r2SCAN shifted to the HSE06 gap+SOC run on Rb3ICl2 in P-3m1 finished: refractive index at 589 nm (across c) = 1.64, refractive index at 589 nm (along c) = 1.65
r2SCAN run on NaAlH4 in Cmcm finished: volume = 13.1 Å³/atom; vs experimental value: NaAlH4 (I41/a): volume = 11.92 Å³/atom (diffraction)
r2SCAN run on Rb2Cu2TiS4 in P4_2/mcm finished: field gradient Vzz (Rb) = -2.59 ×10²¹ V/m², field gradient's asymmetry (Rb) = 0.44, quadrupole coupling size (Rb) = 8.36 MHz, highest NQR line (Rb) = 4.31 MHz, field gradient Vzz (Cu) = 1.80 ×10²¹ V/m², field gradient's asymmetry (Cu) = 0.38
r2SCAN run on Y2ScAs3 in P-3m1 finished: energy of formation = -1.73 eV/atom